Task: estimate the PBE0@PBE result for monoclinic AsSbSTe$_2$ in C2/m, no. 12.
Answer: computed band gap 1.34 eV

Task: estimate the PBE result for tetragonal SrSnO3 in I4/mcm.
Answer: computed band gap 1.83 eV
Experiment gives SrSnO3 (Pnma) a band gap of 3.93 eV.

Task: estimate the HSE06@PBE result for the (11-20) surface of MgSiN2 in R3m (6.2 Å film).
Answer: computed band gap 2.98 eV
Experimentally, bulk MgSiN2 (wurtzite-type superstructure, orthorhombic, Pna21) has a band gap of 5.6 eV (powder, X-ray absorption and emission spectroscopy).

Task: estimate the PBEsol result for cubic TiZrSr$_2$O$_6$ in Fm-3m, no. 225.
Answer: computed band gap 2.37 eV

Task: estimate the PBEsol result for the (11-20) surface of SrCa4S5 in R-3m (8.1 Å film).
Answer: computed band gap 2.22 eV

Q: What does HSEsol give for WTeMoO9 in P3m1?
A: The computed band gap is 2.49 eV.

Q: What does r2SCAN+rVV10 give for trigonal GaInSe$_2$ in P-3m1, no. 164?
A: The computed band gap is 0.91 eV.

Task: estimate the PBEsol result for a (001) film of Ta (about 10 Å thick, with Fe for the outermost Ta).
Answer: computed band gap 0.00 eV